Simulation summary

SbAsO₄, substitutional N on the O site (site 3 of 3) in a sheet, 1-in-16 replacement by HSE06@PBE -> IP 7.39 eV
InScN₂ [R-3m], (11-20) slab, 8.2-Å-thick slab by r2SCAN -> IP 4.02 eV
InAl₅N₆ [P31m], (10-10) slab, 14.4-Å-thick slab by LDA -> IP 6.28 eV
Na₅Cl₃Br₂ [C2/m], (100) slab, 13.6-Å-thick slab by HSE06@PBE -> IP 7.32 eV
CuPt-ordered GaInAs₂ [R3m], (11-20) slab, 6.3-Å-thick slab by r2SCAN -> IP 5.20 eV
MgS [P6₃mc], (10-10) slab, 6.9-Å-thick slab by r2SCAN -> IP 6.52 eV
H₂CdO₂ [P-3m1], freestanding sheet, 1 ML by r2SCAN+D3(BJ) -> IP 4.65 eV
GaAl₂Li₃O₆ [P31m], (10-10) slab, 13.9-Å-thick slab by PW91 -> IP 5.89 eV
Al₅P₂As₃ [I-4m2], (100) slab, 5.9-Å-thick slab by r2SCAN+D4 -> IP 5.66 eV
Si₄CGe₃ [Cm], (010) slab, 7.3-Å-thick slab by r2SCAN+D3(BJ)-ATM -> IP 4.91 eV
Zn2SSe [R3m], (11-20) surface, 7.9 Å film by optB88-vdW -> IP 6.12 eV
vacancy-ordered double perovskite SnRb₂Cl₆, (111) slab, 11.7-Å-thick slab by PBEsol -> IP 6.89 eV
Ga3AsSb2 [Cmc21], (110) surface, 8.3 Å film by PBEsol -> IP 4.88 eV
corundum-type Ga₂O₃, (0001) slab, 9.1-Å-thick slab by HSE06@PBE -> IP 8.20 eV
CoLaSi [P4/nmm], (100) slab, 4.1-Å-thick slab by PBE -> IP 3.07 eV
β-Ag₂Te [P2₁/c], (010) slab, 8.8-Å-thick slab by r2SCAN -> IP 4.88 eV
CdHgSSe [R3m], (11-20) surface, 8.6 Å film by PBE+D3 -> IP 5.69 eV
AlGaO₃, (0001) thin film, thickness ≈ 9 Å, Bi substituted for the outermost Ga by BLYP -> IP 4.29 eV
Cu2WP2Cl2, sheet by PBEsol0 (remark: doubtful) -> IP 5.43 eV
ferruccite (NaBF₄), (001) slab, 3.4-Å-thick slab by PBE -> IP 9.08 eV
Bi4SSe5, sheet by PBE (remark: doubtful) -> IP 5.91 eV
CdS, (11-20) film, about 8 Å thick by LDA -> IP 6.34 eV
rutile (TiO₂), (100) slab, 4.6-Å-thick slab by PBE -> IP 7.98 eV; vs experiment: TiO2 (P42/mnm): ionisation energy = 8.2 eV ((110) face)
Sn2PbSeTe2 [P3m1], (11-20) surface, 4.4 Å film by HSE06@PBE -> IP 4.85 eV